First-principles data

* Ag3AuSb4Te4 (P1, no. 1), P1 ordered phase: hybrid DFT (HSE06) N(E) within ~0.4 eV of EF 0.231 states/eV per atom
* In7Ge5 (Pmm2, no. 25): DFT (PBEsol) (remark: without LO-TO splitting) highest phonon wavenumber at q = 0 (without LO–TO splitting) 144 cm^-1
* SnSi3 (P-4m2): MS2 (remark: doubtful: it includes the strain energy of another functional's geometry) enthalpy of formation 0.14 eV atom⁻¹
* SrCu3O4 (Cmmm, no. 65): DFT (PBEsol) total magnetic moment per atom 0.06 μB/atom
* La8Cu2Ag (C2/m, no. 12): DFT (PBEsol) N(E) within ~0.4 eV of EF 1.107 states/eV per atom
* ordered Si0.5Sn0.5 (P-3m1, no. 164), +2% axial strain in the [11-20] direction: PBE0 (remark: doubtful) calculated bandgap 1.31 eV
* TiMo2TaSi4 (Pmm2, no. 25), biaxially strained by +2.4% in the (100) plane: DFT (LDA) calculated bandgap 0.00 eV
* IrPtCu2Al2 (Fmm2, no. 42): DFT (PBEsol) enthalpy of formation -0.14 eV atom⁻¹
* LiNbRhAl (F-43m, no. 216): hybrid DFT (HSE06) calculated lowest direct band-gap energy E_dir 1.327 eV, VRH shear modulus G 96.50 GPa, VRH-averaged elastic modulus E 242.9 GPa, C11 253.2 GPa, C12 125.0 GPa, C44 126.9 GPa
* Sn3P4 (P-43m, no. 215), biaxially strained by +1.6% in the (111) plane: DFT (PBEsol) CBM effective mass 0.32 m_0
* Cu2CdSnTe4 (P1, no. 1): PET-OMAD-S (machine-learned potential) ΔE relative to the I-42m configuration 46.97 meV/atom
* chalcopyrite-type zinc silicon phosphide: DFT (PBEsol) directionally averaged hole effective mass (harmonic mean) 0.269 m_0 [expt.: hole mass 0.4 m_e]
* Ca2RuNbO6 (C2/m, no. 12): MACE-MPA-0 (machine-learned potential) VRH shear modulus G 55.18 GPa, VRH-averaged elastic modulus E 149.1 GPa, Poisson's ratio (Hill) 0.351, longitudinal sound velocity vl (polycrystalline) 6.939 km s⁻¹, isotropic aggregate VS 3.322 km s⁻¹, Debye temperature from elastic constants 481.9 K
* Ti2NbVSi4 (Pmmm, no. 47): PET-OMat-S (machine-learned potential) min. optical phonon freq. at Γ (imag. as negative) -65.22 cm^-1
* Au7In2Ga2 (C2/m, no. 12), under 5 GPa pressure: hybrid DFT (HSE06) calculated bandgap 0.00 eV
* chalcopyrite zinc tin arsenide, biaxially strained by +1.5% in the (001) plane: N12 mean atomic volume 25.4 Å³ per atom [expt.: unstrained ZnSnAs2 (I-42d): volume 25.04 Å³/atom (diffraction)]